Simulation summary

With r2SCAN+rVV10, we obtain for C$_{10}$H$_9$BrO$_2$ in P-1, triclinic a mean atoms-in-molecules (AIM) basin volume for C of 10.0 Å3, a mean atoms-in-molecules (AIM) basin volume for H of 5.6 Å3, a mean atoms-in-molecules (AIM) basin volume for O of 16.6 Å3 and a mean atoms-in-molecules (AIM) basin volume for Br of 34.2 Å3.

Calculations on Ta$_2$WMo in P4/mmm, tetragonal with DFT-r2SCAN yield a hyperbolic window width of 0.00 eV and an absorptive part ε$_2$ of the interband dielectric function averaged from 800 to 2500 nm of 27.

With DFT-r2SCAN, we obtain for Ca$_5$Ge$_3$ in I4/mcm, tetragonal a cell volume per atom of 27.4 Å^3/atom. In experiments on Ca5Ge3 (I4/mcm), the volume is 27.69 Å³/atom (diffraction).

With DFT-r2SCAN, we obtain for SrMg$_3$Pd$_2$ in P6/mmm, hexagonal an interband ε$_2$ at 0.5 eV of 46, an interband ε$_2$ at 0.75 eV of 51, an interband ε$_2$ at 1 eV of 31, an interband ε$_2$ at 1.25 eV of 20, an interband ε$_2$ at 1.5 eV of 12 and an interband ε$_2$ at 2 eV of 5.9.